| crystal | space group | experiment | method | remark | top zone-centre optical mode [cm^-1] |
|---|---|---|---|---|---|
| rutile FeF2 | P42/mnm | highest zone-centre phonon 496 cm⁻¹ (polarized Raman scattering at room temperature) | SevenNet-0 (machine-learned potential) | without LO-TO splitting | 365 |